DFT results

NiCo₂Pt (P4/mmm) by MACE-MPA-0 (machine-learned potential) → shear modulus (Hill average) 115.5 GPa, Young's modulus (Hill average) 294.0 GPa, elastic constant C11 326.3 GPa, elastic constant C12 161.1 GPa, elastic constant C13 159.0 GPa, elastic constant C33 328.2 GPa
bcc Co by SevenNet-0 (machine-learned potential) (remark: doubtful: the cell is unstable against strain in DFT) → shear modulus (Hill average) 40.53 GPa, Young's modulus (Hill average) 104.7 GPa, elastic constant C11 86.08 GPa, elastic constant C12 82.38 GPa, elastic constant C44 126.3 GPa [measured: Co (P63/mmc): shear modulus 75 GPa; Co (hexagonal, P63/mmc): Young's modulus 209 GPa]
In₂PSb (P-4m2) by PBE+D3 (remark: doubtful) → shear modulus (Hill average) 23.22 GPa, Young's modulus (Hill average) 60.38 GPa, elastic constant C11 84.79 GPa, elastic constant C12 26.92 GPa, elastic constant C13 39.40 GPa, elastic constant C33 72.22 GPa
Co2PtPd (Pmmm) by EAM (force field) → shear modulus (Hill average) 66.18 GPa, Young's modulus (Hill average) 180.6 GPa, Poisson's ratio (Hill average) 0.365, longitudinal speed of sound in a polycrystal 4.809 km/s, transverse speed of sound in a polycrystal 2.220 km/s, elastic Debye temperature 316.9 K
MnCoGeSi (P21) by MACE-MPA-0 (machine-learned potential) → shear modulus (Hill average) 97.55 GPa, Young's modulus (Hill average) 241.0 GPa, Poisson's ratio (Hill average) 0.235, longitudinal speed of sound in a polycrystal 6.135 km/s, transverse speed of sound in a polycrystal 3.610 km/s, elastic Debye temperature 521.7 K
Ca₃AsBr₃ (Pm-3m), on the lattice of Ca3AsCl3 by PET-MAD-S 1.6 (machine-learned potential) → shear modulus (Hill average) 30.87 GPa, Young's modulus (Hill average) 77.25 GPa, elastic constant C11 127.2 GPa, elastic constant C12 13.96 GPa, elastic constant C44 20.07 GPa, Poisson's ratio (Hill average) 0.251
Ag₄NbTiSc₂ (Pmm2) by PET-OMat-S (machine-learned potential) → shear modulus (Hill average) 32.21 GPa, Young's modulus (Hill average) 86.69 GPa, Poisson's ratio (Hill average) 0.346, longitudinal speed of sound in a polycrystal 4.317 km/s, transverse speed of sound in a polycrystal 2.096 km/s, elastic Debye temperature 263.9 K
Al₄GaAs₄P (R3m) by MACE-MPA-0 (machine-learned potential) → shear modulus (Hill average) 36.37 GPa, Young's modulus (Hill average) 95.28 GPa, elastic constant C11 139.9 GPa, elastic constant C12 60.19 GPa, elastic constant C13 50.18 GPa, elastic constant C33 151.0 GPa
Al₄Y₄Ge₃Si (Amm2) by PET-MAD-S 1.6 (machine-learned potential) → shear modulus (Hill average) 56.61 GPa, Young's modulus (Hill average) 137.9 GPa
SnCoCuPd (Pmm2) by PET-OMat-S (machine-learned potential) → shear modulus (Hill average) 35.63 GPa, Young's modulus (Hill average) 97.59 GPa, Poisson's ratio (Hill average) 0.369, longitudinal speed of sound in a polycrystal 4.192 km/s, transverse speed of sound in a polycrystal 1.907 km/s, elastic Debye temperature 261.1 K
NiPdGe₂ (Pmn2₁) by SevenNet-0 (machine-learned potential) → shear modulus (Hill average) 22.12 GPa, Young's modulus (Hill average) 62.44 GPa
fluorite-type PtSn2 (Fm-3m) by MACE-MPA-0 (machine-learned potential) → shear modulus (Hill average) 23.66 GPa, Young's modulus (Hill average) 64.86 GPa, elastic constant C11 132.1 GPa, elastic constant C12 59.40 GPa, elastic constant C44 17.63 GPa
Sr2PbRuO6 (P4/mmm) by SevenNet-0 (machine-learned potential) → shear modulus (Hill average) 48.15 GPa, Young's modulus (Hill average) 127.0 GPa, elastic constant C11 191.5 GPa, elastic constant C12 107.8 GPa, elastic constant C13 66.11 GPa, elastic constant C33 192.2 GPa
SnGe (P3m1) by WC → shear modulus (Hill average) 25.56 GPa, Young's modulus (Hill average) 65.76 GPa, elastic constant C11 84.71 GPa, elastic constant C12 35.99 GPa, elastic constant C13 30.21 GPa, elastic constant C33 99.72 GPa
Ga4Al4P7Sb (Pm) by GFN1-xTB (tight binding) → shear modulus (Hill average) 36.04 GPa, Young's modulus (Hill average) 91.92 GPa
AlBaS₂F (P4/mmm) by GGA-PBEsol → shear modulus (Hill average) 56.52 GPa, Young's modulus (Hill average) 138.0 GPa, elastic constant C11 149.9 GPa, elastic constant C12 48.76 GPa, elastic constant C13 52.93 GPa, elastic constant C33 132.1 GPa
InPdLa (P-62m) by MACE-MPA-0 (machine-learned potential) → shear modulus (Hill average) 27.53 GPa, Young's modulus (Hill average) 72.35 GPa, elastic constant C11 99.76 GPa, elastic constant C12 41.81 GPa, elastic constant C13 55.24 GPa, elastic constant C33 79.96 GPa
YPd4B (P6/mmm) by PET-OMat-S (machine-learned potential) → shear modulus (Hill average) 51.52 GPa, Young's modulus (Hill average) 137.4 GPa, elastic constant C11 214.8 GPa, elastic constant C12 105.3 GPa, elastic constant C13 87.29 GPa, elastic constant C33 247.2 GPa
FeCoB2 (I-4m2) by SevenNet-l3i5 (machine-learned potential) → shear modulus (Hill average) 91.58 GPa, Young's modulus (Hill average) 241.9 GPa, elastic constant C11 319.7 GPa, elastic constant C12 199.5 GPa, elastic constant C13 171.4 GPa, elastic constant C33 305.8 GPa
Sn₂MnSr (I4/mmm) by MACE-MPA-0 (machine-learned potential) (remark: not the ground state) → shear modulus (Hill average) 15.13 GPa, Young's modulus (Hill average) 39.49 GPa, elastic constant C11 58.77 GPa, elastic constant C12 20.84 GPa, elastic constant C13 28.02 GPa, elastic constant C33 37.65 GPa
GaSb-I by MACE-MPA-0 (machine-learned potential) → shear modulus (Hill average) 25.32 GPa, Young's modulus (Hill average) 64.82 GPa, elastic constant C11 69.11 GPa, elastic constant C12 39.08 GPa, elastic constant C44 35.93 GPa, Poisson's ratio (Hill average) 0.280 [measured: shear modulus 34.2 GPa (isotropic average of measured elastic constants), Young's modulus 76 GPa (cubic, 298 K), C11 88.34 GPa (single crystal, 300 K), C12 40.2 GPa (zincblende, 300 K), C44 43.2 GPa (cubic), Poisson's ratio 0.3 (sphalerite)]
CdZn2Te3 (C2221) by bond-order (force field) → shear modulus (Hill average) 20.50 GPa, Young's modulus (Hill average) 53.82 GPa, Poisson's ratio (Hill average) 0.313, longitudinal speed of sound in a polycrystal 3.577 km/s, transverse speed of sound in a polycrystal 1.868 km/s, elastic Debye temperature 201.4 K
α-quartz SiO₂ (P3₂21) by r²SCAN → shear modulus (Hill average) 43.80 GPa, Young's modulus (Hill average) 94.92 GPa, elastic constant C11 85.79 GPa, elastic constant C12 8.86 GPa, elastic constant C13 12.12 GPa [measured: shear modulus 45 GPa (quartz), Young's modulus 75.8 GPa (quartz, single crystal, whisker, 2-10 micron), C11 86.8 GPa (experiment quoted from Kushibiki et al.), C12 6.98 GPa (α-quartz, 298 K, constant electric field), C13 11.9 GPa (α-quartz, 298 K, constant electric field)]
Ga₃In₃Sc₂O₁₂ (R3) by MACE-MPA-0 (machine-learned potential) → shear modulus (Hill average) 66.55 GPa, Young's modulus (Hill average) 175.4 GPa, elastic constant C11 278.6 GPa, elastic constant C12 141.4 GPa, elastic constant C13 98.13 GPa, elastic constant C33 227.4 GPa
Zn₂SeTe (R3m) by LDA → shear modulus (Hill average) 24.33 GPa, Young's modulus (Hill average) 64.43 GPa, elastic constant C11 99.27 GPa, elastic constant C12 44.49 GPa, elastic constant C13 39.45 GPa
SC16 GaAs (Pa-3) by PET-OMat-S (machine-learned potential) → shear modulus (Hill average) 36.16 GPa, Young's modulus (Hill average) 89.30 GPa, elastic constant C11 105.5 GPa, elastic constant C12 31.46 GPa, elastic constant C44 35.58 GPa, Poisson's ratio (Hill average) 0.235 [measured: GaAs (F-43m): shear modulus 48.7 GPa, Young's modulus 117 GPa, Poisson's ratio 0.23]
V₂C (P-3m1) by PET-OMAD-S (machine-learned potential) → shear modulus (Hill average) 87.10 GPa, Young's modulus (Hill average) 230.6 GPa, elastic constant C11 426.9 GPa, elastic constant C12 115.0 GPa, elastic constant C13 113.9 GPa, elastic constant C33 421.6 GPa
ZnHg₂MgTe₄ (Pmm2) by GGA-PBEsol → shear modulus (Hill average) 15.03 GPa, Young's modulus (Hill average) 40.31 GPa, Poisson's ratio (Hill average) 0.341, longitudinal speed of sound in a polycrystal 3.124 km/s, transverse speed of sound in a polycrystal 1.534 km/s
AlCuPt (Imma) by PET-OMat-S (machine-learned potential) → shear modulus (Hill average) 52.14 GPa, Young's modulus (Hill average) 140.5 GPa, Poisson's ratio (Hill average) 0.347, longitudinal speed of sound in a polycrystal 4.583 km/s, transverse speed of sound in a polycrystal 2.216 km/s, elastic Debye temperature 301.4 K
SrTi2SnO6 (Fm-3m) by GGA-PBEsol → shear modulus (Hill average) 104.1 GPa, Young's modulus (Hill average) 263.5 GPa, elastic constant C11 331.8 GPa, elastic constant C12 116.0 GPa, elastic constant C44 101.6 GPa
Ge₃Si₃N₈ (R-3m) by PET-OMAD-S+D3(BJ) (machine-learned potential) → shear modulus (Hill average) 208.7 GPa, Young's modulus (Hill average) 497.8 GPa, elastic constant C11 587.3 GPa, elastic constant C12 133.9 GPa, elastic constant C13 88.04 GPa, elastic constant C33 636.5 GPa
SnO₂ (P6₃mc) by PBE+D3(BJ) → shear modulus (Hill average) 44.41 GPa, Young's modulus (Hill average) 109.6 GPa, elastic constant C11 289.7 GPa, elastic constant C12 91.04 GPa, elastic constant C13 26.86 GPa [measured: SnO2 (P42/mnm): shear modulus 101.8 GPa (single crystal, average of measured elastic constants), Young's modulus 230 GPa (typical, dense ceramic)]